Experimentally, Ru2TiSi (Fm-3m) has a = 5.96 Å (L2_1, powder, XRD Rietveld refinement). When Heusler Ru2TiSi is calculated with BEEF-vdW, the unit-cell parameter a is 6.004 Å. Experiment gives NbO2 (I41/a) a volume of 11.59 Å³/atom (diffraction). When alpha-niobium dioxide is calculated with HSE06+D3, the mean atomic volume is 11 A^3/atom. In experiments on NdB4 (P4/mbm), the volume is 10.56 Å³/atom (diffraction). When NdB4 (neodymium tetraboride) (P4/mbm) is calculated with r²SCAN-L, the mean atomic volume is 11 A^3/atom. We ran DFT-r2SCAN on IrSe2 (Pnma) and found that its E_f is -0.4 eV per atom. Measurements on Fe3Si (Fm-3m) find a shear modulus of 88 GPa (experimental value quoted from Rausch and Kayser), a Young's modulus of 203.07 GPa, a C11 of 234.09 GPa (DO3) and a C12 of 156 GPa (single crystal, 293 K, ultrasonic). We ran MS2 on D03 triiron silicide and found that its shear modulus of a randomly oriented polycrystal is 127 GPa, its polycrystalline Young's modulus E is 323 GPa, its isotropic transverse contraction ratio is 0.268, its elastic stiffness c11 is 331 GPa, its elastic stiffness c12 is 182 GPa and its elastic stiffness c13 is 182 GPa. In the lab, TiTe2 (P-3m1) shows a volume of 26.76 Å³/atom (diffraction). We ran r²SCAN+D3 on CdI2-type titanium ditelluride and found that its mean atomic volume is 27 A^3/atom. As measured, Sr2(VO)3(SeO3)5 (Pnma) has a = 16.921, b = 10.644, c = 9.059 Å (293 K, diffraction, on the paper's own axes). When Sr2(VO)3(SeO3)5 (Pnma) is calculated with PBE0, the unit-cell parameter a is 17.069 Å, the b is 10.679 Å and the c-axis lattice parameter is 9.094 Å. In experiments on GdIr2 (Fd-3m), the formation enthalpy is -0.71 eV/atom (powder, direct synthesis calorimetry). We ran r²SCAN+rVV10 on GdIr2 (Fd-3m) and found that its E_f is -0.8 eV per atom. When thiospinel zinc thiochromite is calculated with revPBE (remark: the highest of several), the LO(Γ) frequency is 363 1/cm. We ran optB86b-vdW on Sc2Al (P63/mmc) and found that its spin contribution to the Sc magnetic moment is 0.00 μ_B. We ran B3LYP on Ag3PO4 (silver(I) phosphate) (P-43n) and found that its computed band gap is 2.1 eV. As measured, CuSO4·5H2O (P-1) has a = 5.968, b = 6.096, c = 10.637 Å (single crystal, 100 K, single-crystal X-ray diffraction, on the paper's own axes). We ran optB86b-vdW on blue vitriol (CuSO4·5H2O) and found that its unit-cell parameter a is 5.983 Å, its b is 6.015 Å, its c-axis lattice parameter is 10.703 Å, its angle between the b and c axes is 77.69 deg, its beta is 82.37 deg and its γ is 73.13 deg. Measurements on PdGe (Pnma) find a volume of 15.75 Å³/atom (diffraction). We ran DFT-HSE06 on MnP-type PdGe (Pnma) and found that its mean atomic volume is 16 A^3/atom. When beta-tungsten oxide (W10O29) is calculated with SCAN, the total magnetic moment per atom is 0.0 μB per atom. Measurements on SrCl2 (Fm-3m) find a band gap of 7.5 eV. We ran r²SCAN0 on fluorite-type strontium chloride and found that its computed band gap is 7.7 eV. Experiment gives LaAuSb2 (P4/nmm) a volume of 25.66 Å³/atom (diffraction). We ran r²SCAN+D3 on LaAuSb2 (P4/nmm) and found that its mean atomic volume is 26 A^3/atom.